PET-OMAD-S (machine-learned potential) gives AsNaSn [P6_3mc, No. 186] (remark: without LO-TO splitting) a highest optical phonon frequency at Γ of 218 cm^-1.
PBE gives InCl [Fm-3m] a harmonic average of the effective mass of holes over crystal directions of 0.334 m_e.
PBEsol gives stishovite (silica) [P4_2/mnm, No. 136] a shear modulus (VRH average) of 213.6 GPa, an aggregate Young's modulus Y (VRH) of 516.1 GPa, a stiffness matrix element C11 of 426.8 GPa, a stiffness matrix element C12 of 200.5 GPa and a stiffness matrix element C13 of 184.4 GPa. Experiment gives it a shear modulus of 220 GPa (stishovite (rutile structure), 298 K, isotropic average), a Young's modulus of 531 GPa (ultrasonic sound velocities), a C11 of 453 GPa (stishovite (rutile structure), 298 K), a C12 of 211 GPa (stishovite (rutile structure), 298 K) and a C13 of 203 GPa (stishovite (rutile structure), 298 K).
SevenNet-0 (machine-learned potential) gives ILiSe3 [P6_3, No. 173] a formation energy of -0.37 eV/atom.
PBEsol predicts that AlCuTiW [F-43m, No. 216] has a volumetric mass density of 9.276 g/cm³, a nearest-neighbor distance averaged over all atoms of 2.656 angstrom, a unit-cell edge length a of 6.134 angstrom and an average of the 8 shortest interatomic distances from the Cu site of 2.656 angstrom.
r²SCAN predicts that Cd2ZnSeTe2 [I-4m2] has a calculated smallest direct gap of 1.073 eV.
LDA predicts that OSSr2 [P4/mmm, No. 123] has a mean atomic volume of 21.8 Å³ per atom.
PET-OMat-S+D3(BJ) (machine-learned potential) gives Al3PAs2 [P3m1] a stiffness matrix element C44 of 36.17 GPa, a VRH Poisson's ratio of 0.274, a Vickers hardness (empirical model) of 6.227 GPa, a longitudinal wave speed c_L in a polycrystal of 6.330 km s⁻¹, a shear sound speed (polycrystalline) of 3.530 km s⁻¹ and an elastic Debye temperature θ_D of 418.3 K.
PBE+D3(BJ) gives NaCl-type barium sulfide (ε_biax = +1% in the (001) plane) (remark: doubtful) a CBM effective mass of 0.43 m_e.
PBEsol predicts that gamma-TiAl [P4/mmm] (-2.4% uniaxial strain along [110], other dimensions held) has an EPC constant λ of 0.449 and an electron mean free path at room temperature of 5.116 nm.
PET-OMat-S (machine-learned potential) gives wurtzite cadmium sulfide [P6_3mc, No. 186] (at 2 GPa) a lattice thermal conductivity at room temperature, averaged over x, y and z of 13.09 W/(m·K), a lattice thermal conductivity κ_⊥ (normal to c) at room temperature of 12.39 W/(m·K), a c-axis lattice thermal conductivity at room temperature of 14.47 W/(m·K) and an average κ_L at room temperature (isotopically pure) of 13.77 W/(m·K). Measurements on CdS (P63mc) at ambient pressure find a thermal conductivity of 0.2 W/(cm K) (300 K) and a thermal conductivity of 20 W/(m K) (along c, 300 K). Measurements on CdS (greenockite, P63mc) at ambient pressure find a thermal conductivity of 14 W/(m K) (in the basal plane).
GW (G₀W₀@PBE) predicts that antifluorite rubidium selenide [Fm-3m, No. 225] has a calculated energy gap of 3.30 eV.
GFN1-xTB (tight binding) predicts that β-silicon carbide (+1.6% [110] uniaxial strain) has a harmonic average of the effective mass of holes over crystal directions of 0.730 m_e, an E_strain of 3.104 meV atom⁻¹ and a uniaxial stress (tension positive) of 5.491 GPa. Experimentally, unstrained SiC (3C, F-43m) has a hole mass of 0.45 m_e.
PBE predicts that Cu3Au-type Cu3Pt (at 12 GPa) (remark: doubtful) has an electronic DOS in a window of about ±0.2 eV centered on the Fermi energy of 0.468 states/eV per atom and a mean Fermi velocity ⟨v_F⟩ of 5.147 10⁵ m/s.
r²SCAN gives Li2NaP [Fm-3m, No. 225] (remark: without LO-TO splitting) a highest optical phonon frequency at Γ of 350 cm^-1.
PW91 predicts that β-cesium chloride (remark: doubtful: it includes the strain energy of another functional's geometry) has a ΔE relative to the CsCl-type structure of -53.56 meV atom⁻¹.
PBEsol gives cubic zinc sulfide (ε_biax = +1.5% in the (001) plane) a lowest optical phonon frequency at Γ (imaginary shown as negative) of 272.4 cm^-1, a lattice thermal conductivity at room temperature, averaged over x, y and z of 41.31 W/(m·K), a lattice thermal conductivity κ_⊥ (normal to c) at room temperature of 41.78 W/(m·K), a c-axis lattice thermal conductivity at room temperature of 40.37 W/(m·K) and an average κ_L at room temperature (isotopically pure) of 47.16 W/(m·K). When unstrained ZnS (cubic, F-43m) is measured, the thermal conductivity is 0.27 W/(cm K) (300 K). When unstrained ZnS (sphalerite, F-43m) is measured, the thermal conductivity is 26.6 W/(m K) (single crystal, 273 K). When unstrained ZnS (zincblende, F-43m) is measured, the thermal conductivity is 26.4 W/(m K) (273 K, mineral).
r²SCAN gives CNbV [P3m1, No. 156] (remark: doubtful) a direction-averaged Drude plasma frequency of 2.818 eV, a c-axis unscreened plasma energy of 3.037 eV and a c-axis resistivity–mean free path product of 20.93 10⁻¹⁶ Ω m².
HSE06 predicts that wurtzite germanium carbide (at 3 GPa) has a calculated smallest direct gap of 4.082 eV.
r²SCAN predicts that AgAl2La [P4/nmm, No. 129] (remark: doubtful: it includes the strain energy of another functional's geometry) has a formation energy of -0.20 eV/atom.
r²SCAN gives Al2GaN3 [Immm, No. 71] a mean atomic volume of 8.6 Å³ per atom.
PBE gives Rh3S2Sn2 [R-3m, No. 166] (in the unit cell of Ni3Sn2S2) an electronic DOS in a window of about ±0.2 eV centered on the Fermi energy of 0.532 states/eV per atom.
PBE predicts that CuNiRu2 [P3m1, No. 156] (in the unit cell of Ru2IrNi) has an electronic DOS in a window of about ±0.2 eV centered on the Fermi energy of 1.151 states/eV per atom and a mean Fermi velocity ⟨v_F⟩ of 3.008 10⁵ m/s.
PET-OMat-S (machine-learned potential) gives AuCu I ((001) in-plane biaxial strain of +1.5%, no out-of-plane cell relaxation) a lowest optical phonon frequency at Γ (imaginary shown as negative) of 138.3 cm^-1.